First-principles data

Ti$_{5}$SiN$_{8}$ in I-4 (ε_[100] = +1%, uniaxial) was studied in DFT-PBE, where its lattice parameter c equals 6.948 Å, its calculated density equals 3.648 g/cc, its d$_{min}$(Si–first shell) equals 1.776 Å, its d$_{max}$ from Si to its first coordination shell equals 1.778 Å and its strain averaged over the two transverse directions equals -0.468 %.
Tl$_{2}$N$_{2}$O$_{3}$S$_{3}$ in Pm was studied in DFT-PBEsol, where its mean radius of the first coordination shell around the thallium site equals 3.360 Å.
Within PBE0@PBE, a freestanding sheet of PtSn$_{2}$ZrSe$_{8}$ (in-plane ε$_{xx}$ = ε$_{yy}$ = +2.25%) is found to have a computed direct gap E$_{g}$,dir of 1.617 eV.
GaInSc$_{2}$O$_{6}$ in R3 (ε_[1-100] = -1.5%, uniaxial) was studied in DFT-PBEsol, where its ε$_{s}$ equals 17.3.
SnAuGd in F-43m was studied in DFT-PBEsol, where its bulk elastic modulus equals 87 GPa.
Within DFT-PBEsol, NbTiPb$_{2}$O$_{6}$ in P4/mmm is found to have a ΔH$_{f}$ of -2.27 eV/atom.
Within DFT-PBE, Ge$_{7}$Si in Amm2 (shear strain of +2.25% between the [001] and [100] directions) is found to have a strain energy of 1.912 meV atom⁻¹ and a shear stress σ$_{s}$ of 1.220 GPa.
α-FeSO$_{4}$ in Cmcm (ε_[100] = -1.2%, uniaxial) was studied in HSE03, where its net magnetic moment μ equals 0.67 μB/atom.
Within DFT-PBE, HgMnTe2 in P-4m2 (-1.5% biaxial strain in the (001) plane) is found to have a lattice parameter a of 4.501 Å, a lattice parameter c of 6.547 Å, a calculated density of 6.393 g/cc, a mean NN distance of 2.744 Å, a d$_{min}$(Te–first shell) of 2.703 Å and a d$_{max}$ from Te to its first coordination shell of 2.868 Å.
Within MACE-MPA-0 (machine-learned potential), alpha-cristobalite SiO$_{2}$ is found to have an average volume per atom of 15.5 Å³/atom. As measured, SiO2 (P41212) has a volume of 14.11 Å³/atom (10 K, diffraction).
A sheet of MoSe2 (-1.5% biaxial strain in its plane) was studied in DFT-PBEsol, where its WF equals 4.98 eV.
Within GW (G₀W₀@PBE), AlScN$_{2}$ in P3m1 (+3.6% strain along the [11-20] axis, no transverse cell relaxation) is found to have a computed direct gap E$_{g}$,dir of 4.056 eV.